{"compound": "RuSi", "space_group": "C2/m", "method": "r²SCAN", "percent change of axes for 1 percent of volume (a)": 0.20, "percent change of axes for 1 percent of volume (b)": 0.42, "percent change of axes for 1 percent of volume (c)": 0.35}
{"compound": "AlScSr₂S₅", "space_group": "Cmc2₁", "method": "r²SCAN", "volume [Å³/atom]": 23}
{"compound": "Nb3SiC", "space_group": "Cmcm", "method": "r²SCAN", "mean phonon frequency (Nb) [cm-1]": 199, "mean phonon frequency (Si) [cm-1]": 345, "mean phonon frequency (C) [cm-1]": 571}
{"compound": "Ni₃Zr₃Sb₄", "space_group": "I4̄3d", "system": "electrons", "method": "HSE06 + SOC", "Seebeck coefficient at 900 K (doping 1e+18 per cm³) [μV/K]": -178, "Seebeck coefficient at 900 K (doping 1e+19 per cm³) [μV/K]": -269, "Seebeck coefficient at 900 K (doping 1e+20 per cm³) [μV/K]": -189, "Seebeck coefficient at 900 K (doping 1e+21 per cm³) [μV/K]": -76}
{"compound": "VGdO₄", "space_group": "I4₁/amd", "method": "r²SCAN", "highest mode slope [cm-1/GPa]": 5.8, "highest mode Gruneisen parameter": 0.85, "least Gruneisen parameter of modes from 50 cm-1": -10.0, "bulk modulus [GPa]": 132, "measured": "bulk modulus = 114.6 GPa (powder, ultrasonic measurements)"}
{"compound": "SnMn₅O₁₂", "space_group": "C2/m", "system": "300 K", "method": "r2SCAN+U+rVV10", "frequency below which heat is carried (50%) [cm-1]": 151, "frequency below which heat is carried (90%) [cm-1]": 303}
{"compound": "β-TiAl₂O₅", "method": "r²SCAN", "band gap's slope at 300 K [meV/K]": -0.35, "band gap's zero point shift [meV]": -625, "band gap's shift at 300 K [meV]": -659, "band gap's change from 0 to 300 K [meV]": -34, "mean electronic permittivity": 3.90}
{"compound": "orthorhombic CoTmO₃", "system": "600 K", "method": "r2SCAN+U", "lattice thermal conductivity (a) [W/(m K)]": 5.4, "lattice thermal conductivity (b) [W/(m K)]": 4.8, "lattice thermal conductivity (c) [W/(m K)]": 4.7}